## beta-silicon nitride [P6$_3$/m, No. 176], (0001) facet, 5.8 Å thick film
GGA-PBE results
theoretical minimum direct energy gap: 2.473 eV
experiment: bulk Si3N4 (cubic spinel, Fd-3m): band gap = 4.8 eV (powder, soft X-ray absorption and emission spectroscopy)